Calculated properties

Cd5S3Te2 in Cm, neutral Cd-on-Te antisite (site 1 of 2), 30-atom cell by HISS → calculated largest energy gap near the Fermi level 1.173 eV, calculated occupied-unoccupied gap 1.173 eV; vs experiment: CdS0.6Te0.4 (alloy): optical gap = 1.54 eV (film, direct allowed transition, Tauc plot)
yttrium iodide, La atom occupying an Y lattice site (La$_{\mathrm{Y}}$) in a sheet, 1 in every 8 substituted by HSEsol → calculated largest energy gap near the Fermi level 4.112 eV, calculated occupied-unoccupied gap 4.112 eV
Hf3TiS3Se5, sheet by HSE06 → calculated largest energy gap near the Fermi level 1.018 eV, calculated occupied-unoccupied gap 1.018 eV
potassium indium bromide KInBr$_3$ in P-3, Si atom occupying an In lattice site (Si$_{\mathrm{In}}$) (site 2 of 2), 1 in every 8 substituted by DD-RSH-CAM → calculated largest energy gap near the Fermi level 2.191 eV, calculated occupied-unoccupied gap 1.819 eV, net spin magnetisation per cell 1 μ_B, maximum atom-resolved spin moment 0.315 μ_B
Sr2Zn3O5 in Immm by r2SCAN → calculated largest energy gap near the Fermi level 0.990 eV, calculated occupied-unoccupied gap 0.990 eV
tribarium tungstate in P2$_1$/c by HSE06 → calculated largest energy gap near the Fermi level 4.299 eV, calculated occupied-unoccupied gap 4.299 eV
cesium gold bromide Cs$_4$AuBr$_3$ in Cmmm, neutral missing Au atom (V$_{\mathrm{Au}}$), 32-atom supercell by HSE06 → calculated largest energy gap near the Fermi level 3.081 eV, calculated occupied-unoccupied gap 0.550 eV, net spin magnetisation per cell 1 μ_B, maximum atom-resolved spin moment 0.022 μ_B
zinc telluride, Ge atom occupying a Te lattice site (Ge$_{\mathrm{Te}}$), 1 in every 16 substituted by LDA → calculated largest energy gap near the Fermi level 0.974 eV, calculated occupied-unoccupied gap 0.000 eV; vs experiment: undoped ZnTe (F-43m): band gap = 2.26 eV
In4Al2P5As in Pmm2, Ti substituting for Al (site 1 of 2), 1 in 4 by HSEsol (remark: doubtful) → calculated largest energy gap near the Fermi level 0.919 eV, net spin magnetisation per cell 0.999 μ_B
InSbSe$_3$, two-dimensional (2D) nanosheet by LDA → calculated largest energy gap near the Fermi level 0.262 eV, calculated occupied-unoccupied gap 0.262 eV
Cd$_3$ZnS$_3$Te in P3m1, neutral Te on the S site (Te$_{\mathrm{S}}$) (next to 4 Cd), 32-atom supercell by HSE06 → calculated largest energy gap near the Fermi level 0.748 eV, calculated occupied-unoccupied gap 0.748 eV
calcium lanthanum copper telluride CaLaCuTe$_3$ in Cmcm, Li atom occupying a Cu lattice site (Li$_{\mathrm{Cu}}$), 1 in every 6 substituted by r2SCAN → calculated largest energy gap near the Fermi level 1.065 eV, calculated occupied-unoccupied gap 1.065 eV